With SevenNet-0 (machine-learned potential), we obtain for KLiCdS2 (No. 12) a V/N of 26 A^3/atom.
With DFT (r2SCAN), we obtain for La2PtCuAl4 (No. 38) a V/N of 21 A^3/atom.
Calculations on Zr4TaGe3 (No. 140) with DFT (r2SCAN) yield a V/N of 19 A^3/atom.
With SevenNet-0+D3(BJ) (machine-learned potential), we obtain for KCdCO3F (No. 187) a V/N of 14 A^3/atom. When it is measured, the volume is 14.44 Å³/atom (293 K, diffraction).
Calculations on La5CoSn (No. 123) with DFT (PBEsol) yield a V/N of 28 A^3/atom.
With PET-OMAD-S (machine-learned potential), we obtain for WCoRu3 (No. 8) (+0.5% strain applied along the [001] axis) a V/N of 13 A^3/atom.
Calculations on SrRh2Si2 (No. 139) with hybrid DFT (HSE06) yield a V/N of 18 A^3/atom.
With DFT (r2SCAN), we obtain for BaSm2Se3 (No. 164) a V/N of 31 A^3/atom.
Calculations on C4H10Br2CuN10 (No. 2) with HSE06+D3(BJ) yield a V/N of 11 A^3/atom. When it is measured, the volume is 11.06 Å³/atom (295 K, diffraction).
Calculations on Rb4ZrTiP4 (No. 23) with r²SCAN+SOC yield a V/N of 33 A^3/atom.
With SevenNet-0 (machine-learned potential), we obtain for Sr4Ga3Ge (Pmm2) a V/N of 31 A^3/atom.
Calculations on Ba3MoSe6 (No. 12) with DFT (PBEsol) yield a V/N of 29 A^3/atom.